DFT results

1. Al5N2P2Bi (#119): PET-OMat-S (machine-learned potential) mean atomic volume 18 Å³ per atom
2. RbBeP (P63/mmc): PET-OMAD-S (machine-learned potential) mean atomic volume 22 Å³ per atom
3. Y3Ge7 (#65): GGA-PBEsol ΔE_f -0.6 eV atom⁻¹
4. C26H18N4Ni (#36), at 1.5 GPa: HSE theoretical E_g 2.1 eV
5. Sc4BiSe3 (Pmmm): r²SCAN largest Bi–ligand distance in the first coordination shell 2.934 Å
6. Ti2Ni4CdGa (#123): HSE (remark: doubtful: the k-mesh, or the interpolation on it, may be too coarse) average DOS within approximately ±0.2 eV of the Fermi level 0.507 states/eV per atom
7. Sc3Ni2Cu (#164), -0.8% biaxial strain in the (0001) plane: r²SCAN lattice strain perpendicular to the (0001) planes 0.714 %
8. MnLi2SiTe4 (#121): TASK magnetic moment 0.6 μB per atom
9. Ba3BiAs4 (#71): HSE (remark: without LO-TO splitting) highest-frequency Γ mode without LO–TO splitting 245 cm^-1
10. Cu3PSe4 (#31), -2% biaxial strain in the (001) plane: r²SCAN mean atomic volume 20 Å³ per atom [measured: unstrained Cu3PSe4 (Pmn21): volume = 20.39 Å³/atom (diffraction)]
11. LaPtPb2Si (#107): GGA-PBEsol (remark: without LO-TO splitting) highest-frequency Γ mode without LO–TO splitting 398 cm^-1
12. Ba2Pt2Au2BiAsSn2 (#6): r²SCAN ΔE_f -0.8 eV atom⁻¹
13. Pb3CdS2Se2 (#160), -0.75% biaxial strain in the (11-20) plane: r²SCAN mean atomic volume 26 Å³ per atom
14. VPt (#221): GGA-PBEsol average DOS within approximately ±0.2 eV of the Fermi level 1.779 states/eV per atom, mean carrier speed at the Fermi energy 3.054 10⁵ m/s, electron spin polarization in an energy window around E_F 42.00 %, largest atomic spin magnetic moment 1.514 Bohr magnetons
15. CrV2CN2 (#139): HSE (remark: not the ground state; doubtful) magnetic moment 0.1 μB per atom
16. ZnBi2Se4 (#160): rev-vdW-DF2 direction-averaged hole mass m_h (harmonic mean) 0.784 m_e
17. Mg2Zn3S2Te3 (R3m): WC (remark: doubtful: it includes the strain energy of another functional's geometry) ΔE_f -0.6 eV atom⁻¹
18. SnGeSi3 (Imm2): WC theoretical minimum direct band gap 0.531 eV
19. SrRuO3 (I4/mcm): r²SCAN mean atomic volume 12 Å³ per atom [measured: SrRuO3 (Pnma): volume = 12.08 Å³/atom (diffraction)]
20. C17Fe5NiO16 (P-1): BEEF-vdW (remark: doubtful: it includes the strain energy of another functional's geometry) ΔE_f -0.7 eV atom⁻¹
21. GaAl2N3 (#38), on the lattice of InAl2N3: GGA-PBEsol electron effective mass m* 0.19 m_e
22. ScPt3Ge (P4mm): MACE-MPA-0 (machine-learned potential) lowest zone-center optical phonon frequency (negative if imaginary) 81.93 cm^-1
23. alpha-PbO2-type SnO2 (#60): r2SCAN+rVV10 mean atomic volume 12 Å³ per atom [measured: SnO2 (P42/mnm): volume = 11.97 Å³/atom (diffraction)]
24. Pb5CdSe3Te3 (P3m1): B3LYP theoretical minimum direct band gap 1.447 eV